{"formula": "δ-GaSe", "case": "2D sheet, 2-layer stack", "xc": "r2SCAN+D4", "VBM depth below vacuum [eV]": 5.7, "expt.": "GaSe (P-6m2): ionisation energy = 5.4 eV (ultraviolet photoemission in ultrahigh vacuum)"}
{"formula": "In3PAsSb(11-20) surface", "sg": "P3m1", "case": "8.7 Å thick", "xc": "GGA-PBEsol", "VBM depth below vacuum [eV]": 4.9}
{"formula": "Sb4As3Br3", "sg": "C2/m", "case": "sheet, 2 layers", "xc": "r2SCAN+D3(BJ)", "VBM depth below vacuum [eV]": 5.0}
{"formula": "WMoS2Te2", "sg": "Cm", "case": "2D sheet, 2-layer stack", "xc": "HSE06@PBE", "VBM depth below vacuum [eV]": 5.1}
{"formula": "BP", "case": "(110)-cut slab, ~11 Å thick, outermost P replaced by N", "xc": "GGA-PBE", "VBM depth below vacuum [eV]": 5.0}
{"formula": "LaSi2TaO8(100) surface", "sg": "I-4m2", "case": "6.9 Å thick", "xc": "PBE0@PBE", "VBM depth below vacuum [eV]": 8.8}
{"formula": "Ge3Si", "sg": "R3m", "case": "(11-20) surface, 6.0 Å film, hydrogen-capped", "xc": "HSE06@PBE", "VBM depth below vacuum [eV]": 5.0}
{"formula": "K2Au2GeSe4(001) surface", "sg": "Fddd", "case": "11.8 Å thick", "xc": "WC", "VBM depth below vacuum [eV]": 4.7}
{"formula": "wurtzite CdS", "sg": "P63mc", "case": "(10-10) surface, 3.6 Å film", "xc": "PBE+D3(BJ)", "VBM depth below vacuum [eV]": 5.8, "expt.": "CdS (P63mc): ionisation energy = 7.26 eV (photoemission)"}
{"formula": "alpha-SnSe", "sg": "Pnma", "case": "2D sheet, thickness 1 layer", "xc": "rev-vdW-DF2", "VBM depth below vacuum [eV]": 4.5, "expt.": "SnSe (orthorhombic (GeS-type, Pnma)): ionisation energy = 4.92 eV ((100) face, XPS secondary cut-off)"}
{"formula": "Mg2STe(010) surface", "sg": "Cm", "case": "8.7 Å thick", "xc": "PW91", "VBM depth below vacuum [eV]": 5.8}
{"formula": "PbSiGe2(11-20) surface", "sg": "P3m1", "case": "8.3 Å thick", "xc": "GGA-PBE", "VBM depth below vacuum [eV]": 4.5}
{"formula": "LiSiNO(100) surface", "sg": "Pca21", "case": "13.1 Å thick", "xc": "GGA-PBEsol", "VBM depth below vacuum [eV]": 6.0}
{"formula": "LiInO2(11-20) surface", "sg": "R-3m", "case": "6.4 Å thick", "xc": "PBE0@PBE", "VBM depth below vacuum [eV]": 7.2}
{"formula": "InGaSe2", "sg": "R3m", "case": "2D sheet, thickness 1 layer", "xc": "TPSS", "remark": "doubtful", "VBM depth below vacuum [eV]": 6.1}
{"formula": "K6Cl5Br(110) surface", "sg": "P2/m", "case": "7.9 Å thick", "xc": "HSE06 hybrid DFT", "VBM depth below vacuum [eV]": 6.3}
{"formula": "GaAs(110) surface", "case": "12.1 Å thick", "xc": "PBE+D3(BJ)", "VBM depth below vacuum [eV]": 4.9, "expt.": "ionisation energy = 5.56 eV ((110) face)"}
{"formula": "TlYS2(11-20) surface", "sg": "R-3m", "case": "4.0 Å thick", "xc": "r2SCAN meta-GGA", "VBM depth below vacuum [eV]": 5.7}
{"formula": "CsRbTiF6(11-20) surface", "sg": "P3m1", "case": "6.0 Å thick", "xc": "HSE06 hybrid DFT", "VBM depth below vacuum [eV]": 9.2}
{"formula": "MoW2S6", "sg": "Cm", "case": "2D sheet, thickness 1 layer", "xc": "SCAN", "VBM depth below vacuum [eV]": 6.0}
{"formula": "Mg2Hg2S3Se(11-20) surface", "sg": "R3m", "case": "4.2 Å thick", "xc": "PBE+D3(BJ)", "VBM depth below vacuum [eV]": 6.1}
{"formula": "ZrSiO4(110) surface", "sg": "F-43m", "case": "11.7 Å thick", "xc": "PBE+D2", "VBM depth below vacuum [eV]": 5.5}
{"formula": "SnGeSTe(11-20) surface", "sg": "R3m", "case": "6.2 Å thick", "xc": "HSE06@PBE", "VBM depth below vacuum [eV]": 4.7}
{"formula": "Ga3SeS2", "sg": "C2/m", "case": "2D sheet, 3-layer stack", "xc": "RPBE+D4", "VBM depth below vacuum [eV]": 5.4}
{"formula": "SnSiO4(100) surface", "sg": "P-421m", "case": "8.9 Å thick", "xc": "HSE06@PBE", "VBM depth below vacuum [eV]": 8.8}
{"formula": "SrPbPI", "sg": "R3m", "case": "2D sheet, thickness 1 layer", "xc": "r2SCAN+rVV10", "remark": "doubtful", "VBM depth below vacuum [eV]": 6.4}
{"formula": "t-HfO2(100) surface", "case": "10.7 Å thick", "xc": "RPBE", "VBM depth below vacuum [eV]": 5.5}
{"formula": "α-cristobalite-like CO2(101) surface", "sg": "P41212", "case": "9.9 Å thick", "xc": "DFT-LDA", "VBM depth below vacuum [eV]": 9.7}
{"formula": "KCaCO3F", "sg": "P-6m2", "case": "(11-20) surface, 12.9 Å film", "xc": "HSE06@PBE", "VBM depth below vacuum [eV]": 7.1}
{"formula": "MnBi2Se2Te2", "sg": "R-3m", "case": "2D sheet, thickness 1 layer", "xc": "DFT-LDA", "VBM depth below vacuum [eV]": 5.1}
{"formula": "hexagonal-diamond Ge(10-10) surface", "sg": "P63/mmc", "case": "13.8 Å thick hydrogen-passivated film", "xc": "GGA-PBEsol", "VBM depth below vacuum [eV]": 4.2}
{"formula": "ZrSe3", "sg": "P21/m", "case": "2D sheet, thickness 1 layer", "xc": "DFT-LDA", "VBM depth below vacuum [eV]": 5.5}